At the DD-r²SCANH level, Zn substituting for In in MgInGaO4 [Imma] (1 in 4) shows a calculated maximum bandgap in the neighbourhood of the Fermi energy of 3.235 eV, a calculated gap between the highest occupied and lowest unoccupied levels of 0.000 eV, a net spin magnetic moment per cell of 1 Bohr magnetons and a highest spin moment of any atom of 0.203 Bohr magnetons. According to hybrid DFT (HSE06), a neutral native Ga interstitial (Ga_i) in orthorhombic Ga6As5Sb [Pmm2, no. 25] (24-atom cell) has a calculated maximum bandgap in the neighbourhood of the Fermi energy of 0.461 eV and a calculated gap between the highest occupied and lowest unoccupied levels of 0.000 eV. At the evGW@r²SCAN level, cubic magnesium monosulfide (MgS) [F-43m, no. 216] shows a calculated maximum bandgap in the neighbourhood of the Fermi energy of 5.630 eV and a calculated gap between the highest occupied and lowest unoccupied levels of 5.630 eV. According to DD-r²SCANH, a B-on-Ga substitution (B_Ga) in beta-gallium monosulfide [P63/mmc, no. 194] (1 in 16) has a calculated maximum bandgap in the neighbourhood of the Fermi energy of 2.412 eV and a calculated gap between the highest occupied and lowest unoccupied levels of 2.412 eV. In the lab, undoped GaS (P63/mmc) shows a band gap of 2.5 eV. At the hybrid DFT (HSE06) level, a neutral Y vacancy (site 2 of 2) in Y2ScInN4 [Pmm2] (32-atom cell) shows a calculated maximum bandgap in the neighbourhood of the Fermi energy of 1.731 eV and a calculated gap between the highest occupied and lowest unoccupied levels of 0.000 eV. According to WC, trigonal Ba3TiSn2O9 [P-3m1, no. 164] has a calculated maximum bandgap in the neighbourhood of the Fermi energy of 2.360 eV and a calculated gap between the highest occupied and lowest unoccupied levels of 2.360 eV. At the hybrid DFT (HSE06) level, wurtzite cadmium monosulfide [P63mc, no. 186] shows a calculated maximum bandgap in the neighbourhood of the Fermi energy of 2.181 eV and a calculated gap between the highest occupied and lowest unoccupied levels of 2.181 eV. Experiment gives it a band gap of 2.42 eV (wurtzite, at Γ). According to DFT (LDA), Na substituting for Rb in RbSn2Br5 [Fmmm] (1 in 4) has a calculated maximum bandgap in the neighbourhood of the Fermi energy of 2.131 eV and a calculated gap between the highest occupied and lowest unoccupied levels of 2.131 eV. Experimentally, undoped RbSn2Br5 (I4/mcm) has a band gap of 3.08 eV (powder, diffuse reflectance). According to hybrid DFT (HSE06), a Rh-on-Cu substitution (Rh_Cu) in 2H-copper aluminum dioxide (5.56% Rh) has a calculated maximum bandgap in the neighbourhood of the Fermi energy of 1.531 eV and a calculated gap between the highest occupied and lowest unoccupied levels of 1.202 eV. According to DD-RSH-CAM, BaSrGeSe4 [P21/m] has a calculated maximum bandgap in the neighbourhood of the Fermi energy of 3.043 eV and a calculated gap between the highest occupied and lowest unoccupied levels of 3.043 eV. At the hybrid DFT (HSE06) level, RbNiC2N2Cl [I4/mmm] shows a calculated maximum bandgap in the neighbourhood of the Fermi energy of 3.947 eV, a calculated gap between the highest occupied and lowest unoccupied levels of 3.947 eV and a highest spin moment of any atom of 1.728 Bohr magnetons. At the MN15-L level, NbSe2IBr [P-1] shows a calculated maximum bandgap in the neighbourhood of the Fermi energy of 1.296 eV and a calculated gap between the highest occupied and lowest unoccupied levels of 1.296 eV. At the DD-RSH-CAM level, Pb substituting for Sr in SrPdF4 [I4/mcm] (1 in 4) (remark: doubtful) shows a calculated maximum bandgap in the neighbourhood of the Fermi energy of 7.554 eV. At the B1WC level, Ga substituting for Zn in Fr2ZnSe2 [Ibam] (1 in 6) shows a calculated maximum bandgap in the neighbourhood of the Fermi energy of 1.747 eV and a calculated gap between the highest occupied and lowest unoccupied levels of 0.000 eV. At the AM05 level, a Ca-on-Mg substitution (Ca_Mg) in trigonal SrMg2H6 [P-31m, no. 162] (1 in 6) shows a calculated maximum bandgap in the neighbourhood of the Fermi energy of 2.900 eV and a calculated gap between the highest occupied and lowest unoccupied levels of 2.900 eV. According to N12-SX, a neutral Sc-on-Y antisite defect (Sc_Y) (site 3 of 4) in orthorhombic YScN2 [Pmm2, no. 25] (32-atom cell) has a calculated maximum bandgap in the neighbourhood of the Fermi energy of 1.033 eV and a calculated gap between the highest occupied and lowest unoccupied levels of 1.033 eV. At the hybrid DFT (HSE06) level, In4GaBAs6 [P1] shows a calculated maximum bandgap in the neighbourhood of the Fermi energy of 0.329 eV and a calculated gap between the highest occupied and lowest unoccupied levels of 0.329 eV. According to HISS, a two-dimensional (2D) nanosheet of Sb6S4Se2Te3 has a calculated maximum bandgap in the neighbourhood of the Fermi energy of 1.204 eV and a calculated gap between the highest occupied and lowest unoccupied levels of 1.204 eV. At the hybrid DFT (HSE06) level, tetragonal AgAlGeS4 [I-4, no. 82] shows a calculated maximum bandgap in the neighbourhood of the Fermi energy of 3.365 eV and a calculated gap between the highest occupied and lowest unoccupied levels of 3.365 eV. At the DD-RSH-CAM level, a neutral Cd vacancy (site 2 of 3) in Pb3Cd3S5Se [P1] (24-atom cell) shows a calculated maximum bandgap in the neighbourhood of the Fermi energy of 1.116 eV. At the hybrid DFT (HSE06) level, a neutral Al vacancy (site 6 of 6) in Al6PAs3Sb2 [P3m1] (48-atom cell) shows a calculated maximum bandgap in the neighbourhood of the Fermi energy of 0.466 eV and a calculated gap between the highest occupied and lowest unoccupied levels of 0.000 eV. According to HISS, a Be-on-Zn substitution (Be_Zn) in ilmenite-type zinc metagermanate (1 in 8) has a calculated maximum bandgap in the neighbourhood of the Fermi energy of 5.705 eV and a calculated gap between the highest occupied and lowest unoccupied levels of 5.705 eV. At the RS-DDH+SOC level, triclinic AgGaBr2I2 [P1, no. 1] shows a calculated maximum bandgap in the neighbourhood of the Fermi energy of 4.663 eV and a calculated gap between the highest occupied and lowest unoccupied levels of 4.663 eV. According to hybrid DFT (HSE06), a two-dimensional (2D) nanosheet of Hf2SSe3 has a calculated maximum bandgap in the neighbourhood of the Fermi energy of 1.468 eV and a calculated gap between the highest occupied and lowest unoccupied levels of 1.468 eV.